Calculated properties

* B2 Br1 Cl5 (Pm): r2SCAN+rVV10 heat of formation -1.07 eV/atom
* C10H8F2O2 (P1): r2SCAN+rVV10 cell volume per atom 9.0 Å³/atom; vs experiment: volume = 9.74 Å³/atom (180 K, diffraction)
* LaRhPdSn (P-3m1): r²SCAN electric field gradient Vzz at Pd 6.36 ×10²¹ V/m², η of the EFG at Pd 0.00, abs(CQ) for Pd 102 MHz, highest-frequency Pd NQR line 30.5 MHz
* B2 Br4 Cl6 N2 P2 (Cmce): r2SCAN+rVV10 Br 4p orbital occupancy per atom 5.3, DOS-weighted average of E − E_VBM over occupied Br 4p states -1.09 eV, Cl 3p orbital occupancy per atom 5.1, DOS-weighted average of E − E_VBM over occupied Cl 3p states -3.70 eV
* AcCmV2O8 (I-4m2): HSE06 computed smallest direct band-gap energy Eg,dir 4.33 eV, computed Eg^SOC 3.79 eV
* C2 Ge2 Ta3 Ti1 (P3m1): r²SCAN resistivity–mean free path product along the worst axis 22.9 ×10⁻¹⁶ Ω m²
* H2 Pt1 Rb2 (I4/mmm): r2SCAN+rVV10 cell volume per atom 25.8 Å³/atom
* LiAc2MoO6 (P21/c): r2SCAN+U magnetic moment 0.10 μB per atom